Calculated properties

Pb3SnS3Se (R3m, No. 160), (11-20)-oriented surface, 6.3 Å film by r2SCAN (remark: doubtful: the cell's symmetry or starting geometry may have kept it from a lower structure) → E_vac − E_VBM 4.5 eV
NiSeS (P2_13, No. 198), (001)-oriented surface, 14.2 Å film by r²SCAN+rVV10 (remark: doubtful: it includes the strain energy of another functional's geometry) → surface energy per unit area 0.5 J m-2
Au3GaAl2 (P2_1/m, No. 11), neutral Ga antisite on the Al site (8-fold site), 24-atom cell by HSEsol → density of states within about 0.4 eV of the Fermi energy 0.229 states/eV per atom
ZrS2 (Fd-3m), (001) surface, 12.9 Å film by rev-vdW-DF2 → E_vac − E_VBM 6.0 eV; vs experiment: ZrS2 (P-3m1): ionisation energy = 6.9 eV (single crystal, (001) face, photoemission threshold)